When LaIr3 in R-3m, no. 166 is calculated with r2SCAN meta-GGA, the lattice constant a (hexagonal axes) is 5.386 Å and the lattice constant c (hexagonal axes) is 26.571 Å.

When AlN (wurtzite), Be content 8.33% and Sn content 8.33% of cation sites (fully relaxed Al40Be4Sn4N48 supercell, one special quasi-random structure) is calculated with r2SCAN meta-GGA (remark: not checked against measurements), the lattice constant a is 3.123 Å and the lattice constant c is 4.998 Å.

When CrB-type HfAl in Cmcm, no. 63 is calculated with RPBE, the lattice constant a is 3.2793 Å, the lattice constant b is 10.9578 Å and the lattice constant c is 4.3289 Å. Experimentally, it has a = 3.253, b = 10.822, c = 4.28 Å (on the paper's own axes).

When rock-salt MgO with 1 Be for Mg in 16 formula units ((001) film at -2% biaxial strain, space group Cm, pseudocubic axes a ≤ b) is calculated with GGA-PBEsol (remark: not checked against measurements), the lattice constant a is 4.113 Å, the lattice constant b is 4.113 Å, the lattice constant c is 4.253 Å, the volume per formula unit is 17.98 Å³ and the largest deviation of a cell angle from 90° is 0.2 degrees.